{"compound": "monoclinic Al3PSbAs", "space_group": "Cm", "method": "DFT (PBEsol)", "remark": "doubtful: it includes the strain energy of another functional's geometry", "energy of mixing from Al3PAs2 and Al3PSb2 in the Cm structure [meV/atom]": 19.73}
{"compound": "triclinic GeSi3", "space_group": "P1", "system": "arsenic-on-germanium substitution (As_Ge) (site 1 of 3), 1 of 6 replaced", "method": "DFT-LDA", "computed widest gap near the Fermi level [eV]": 0.326, "computed gap between filled and empty levels [eV]": 0.000}
{"compound": "orthorhombic HgSO4", "space_group": "Pmn2_1", "system": "free-standing 2D crystal, 2-layer", "method": "PBE+D3(BJ)", "computed band gap [eV]": 1.89, "lab value": "bulk HgSO4 (Pmn21): band gap 4.13 eV (298 K, UV-Vis-NIR transmittance)"}
{"compound": "AlGa2As3", "space_group": "P3m1", "system": "(11-20) surface, 6.0 Å film", "method": "PET-OMat-S (machine-learned potential)", "surface energy [J/m²]": 0.64}
{"compound": "SnSeTe", "system": "free-standing 2D crystal", "method": "PW91+SOC", "density of states within about 0.4 eV of the Fermi level [states/eV per atom]": 0.358}
{"compound": "trigonal Cu2Al3", "space_group": "P-3m1", "system": "(0001) facet, 10.1 Å thick film", "method": "DFT (PBEsol)", "work function [eV]": 4.30}
{"compound": "MoRu", "space_group": "P-6m2", "method": "DFT (r2SCAN)", "volume [Å³ per atom]": 14.5}
{"compound": "TiGeSb", "system": "(100) film, about 7 Å thick, with Lu for the outermost Sb", "method": "DFT (PBEsol)", "mean distance to the nearest neighbour [Å]": 2.664, "height between the outermost atoms [Å]": 6.008, "distance from a replaced site to the nearest atom of the rest of the film [Å]": 2.802}
{"compound": "InGa2Al2Sb5", "space_group": "R3m", "system": "(11-20) surface, 4.4 Å film", "method": "DFT (PBEsol)", "electron affinity [eV]": 3.81}
{"compound": "rock-salt YN", "system": "titanium-on-yttrium substitution (Ti_Y), 1 of 16 replaced", "method": "DFT (r2SCAN)", "lattice constant a [Å]": 4.860, "mean distance from the doped site to its 6 nearest neighbours [Å]": 2.308, "change in volume per atom [%]": -2.228}
{"compound": "B2 YRh", "space_group": "Pm-3m", "system": "neutral Rh-on-Y antisite, 32-atom cell", "method": "DFT (r2SCAN)", "density of states within about 0.4 eV of the Fermi level [states/eV per atom]": 0.492}
{"compound": "trigonal GaAlNAs", "space_group": "P3m1", "system": "neutral aluminum-site vacancy (V_Al) (next to 1 N), periodic cell with 32 atoms", "method": "SCAN", "density of states within about 0.4 eV of the Fermi level [states/eV per atom]": 0.121}